Computed values

Within DFT-PBEsol, NaBrF2 (R-3m) (-3.6% biaxial strain in the (0001) plane, other dimensions held) is found to have an absorption edge at α = 10 μm⁻¹ of 5.014 eV, a spectral reflectance at 589 nm of 7.787 %, a refractive index at 589 nm of 1.774, an optical constant k at λ = 589 nm of 0.002, a refractive index at 193 nm of 1.722 and an optical constant k at λ = 193 nm of 2.379.
Within DFT-HSE06, Pt2RhNi3 (P3m1) is found to have a computed bandgap energy of 0.0 eV.
Within SCAN+rVV10, CrMo2WC4 (Imm2) (Imm2 order with 67% unlike pairs) (remark: doubtful: it includes the strain energy of another functional's geometry) is found to have an energy relative to the ordered Amm2 structure of -0.283 meV per atom.
Cu3SbTe4 (I-42m) was studied in DFT-HSE06, where its average DOS within approximately ±0.2 eV of the Fermi level equals 0.112 states/eV per atom.
divanadium nitride (P42/mnm) was studied in AM05, where its softest optical mode frequency at q = 0 (negative if unstable) equals -104.1 cm⁻¹.
Within HSE06+D3, C16H11N3 (P-1) is found to have a volume of 10 Å^3/atom. As measured, it has a volume of 9.89 Å³/atom (293 K, diffraction).
fluorite-type LaH2 (Fm-3m) was studied in HSEsol, where its second-order elastic constant C44 equals 54.49 GPa, its ν_VRH equals 0.272, its speed of sound (longitudinal, polycrystalline) equals 4.739 km/s, its polycrystalline shear wave velocity equals 2.654 km/s and its elastic Debye temperature θ_D equals 358.9 K. Experiment gives it a Debye temperature of 243 K.
Sn2Te3 (P1) (+1% biaxial strain in the (001) plane, other dimensions held) was studied in DFT-PBEsol, where its strain energy E_s equals 1.136 meV per atom and its mean biaxial stress (tension positive) equals 0.595 GPa.
IrNdAs (I41md) (on the lattice of NdIrP) was studied in DFT-r2SCAN, where its average DOS within approximately ±0.2 eV of the Fermi level equals 0.698 states/eV per atom, its spin polarisation near the Fermi level equals 22.01 % and its largest atomic spin magnetic moment equals 2.779 μ_B.
NbPb2AlO6 (Amm2) was studied in DFT-HSE06, where its computed bandgap energy equals 2.5 eV.
Mn3Fe3Co2Ni2 (P4mm) (-1.5% biaxial strain in the (001) plane) was studied in SOGGA (remark: doubtful), where its computed bandgap energy equals 0.0 eV.
carbon dioxide phase III (+2.25% biaxial strain in the (010) plane) was studied in HSE06+D3, where its distance from C to its farthest first-shell neighbor equals 1.162 Å and its strain component in the direction normal to (010) equals -1.626 %.
Within BLYP, TaSr5Sb3O15 (P3m1) is found to have an average electron effective mass of 0.39 m_0.
Within DFT-PBEsol, Mo7W5 (P2/m) (+1% biaxial strain in the (001) plane) is found to have a strain energy E_s of 4.299 meV per atom and a mean biaxial stress (tension positive) of 4.811 GPa.
FeCo3Zn4 (P4/mmm) (+1.5% biaxial strain in the (001) plane) was studied in DFT-r2SCAN, where its volume equals 12 Å^3/atom.
Ni3Pt2Mn (Pmmm) was studied in PET-OMat-S (machine-learned potential), where its heat of formation equals -0.1 eV/atom.
Within DFT-HSE06, RbCsTeSe (P3m1) is found to have a computed direct band gap of 1.931 eV and a harmonic average of the effective mass of holes over crystal directions of 1.893 m_0.
ordered RuAs1.5P0.5 (Pm) (-2.4% biaxial strain in the (001) plane) was studied in GLLB-SC, where its computed direct band gap equals 1.172 eV.
Within DFT-r2SCAN, TaPb2ScO6 (P4/mcc) is found to have a heat of formation of -2.6 eV/atom.
ordered Cd0.25Zn0.75Te (I-42m) was studied in r2SCAN0, where its computed direct band gap equals 3.013 eV.
Within SCAN, Mg2Pb5S5Se2 (Cm) is found to have an average electron effective mass of 0.27 m_0.
Within MS1, RuPdAs (F-43m) is found to have a heat of formation of -0.3 eV/atom.
C2H6Zn (P21/c) was studied in r2SCAN+D3(BJ), where its lattice constant a equals 6.904 Å, its b-axis length equals 7.047 Å, its lattice constant c equals 7.896 Å, its density ρ equals 1.902 g/cm^3, its average distance from each atom to its closest neighbor equals 1.185 Å and its angle β between the conventional lattice vectors a and c equals 119.8 °.
Sn3SeTe2 (P-3m1) (on the lattice of Ge3SeTe2) was studied in WC, where its computed bandgap energy equals 0.0 eV.
Bi3TiAl2O9 (P-3m1) was studied in DFT-r2SCAN, where its computed bandgap energy equals 0.0 eV.
Cu10Ag4PtNi (Pm) (+3% uniaxial strain along [001]) was studied in EAM (force field), where its volume equals 14 Å^3/atom.
Within DFT-PBEsol, Pd2RuV (P4/mmm) is found to have a second-order elastic constant C13 of 184.9 GPa, a second-order elastic constant C33 of 383.7 GPa, a second-order elastic constant C44 of 163.9 GPa, a ν_VRH of 0.284, a speed of sound (longitudinal, polycrystalline) of 6.182 km/s and a polycrystalline shear wave velocity of 3.396 km/s.
RuNiPt6Rh4 (P-1) (on the lattice of Rh4Co6NiRu) was studied in HSE12s, where its computed bandgap energy equals 0.0 eV.
Li2HfSSe2 (C2/m) was studied in WC, where its volume equals 21 Å^3/atom.
Within DFT-PBEsol, Ni4MnSc (F-43m) is found to have a volume of 12 Å^3/atom.
Al2Ga3P4As (R3m) (+1.5% biaxial strain in the (0001) plane) was studied in DFT-HSE06, where its computed bandgap energy equals 2.0 eV.
Ga3AlMg4Ba4 (I4mm) (-0.75% uniaxial strain along [110]) was studied in DFT-PBEsol, where its strain energy E_s equals 0.107 meV per atom and its uniaxial normal stress (compression negative) equals -0.164 GPa.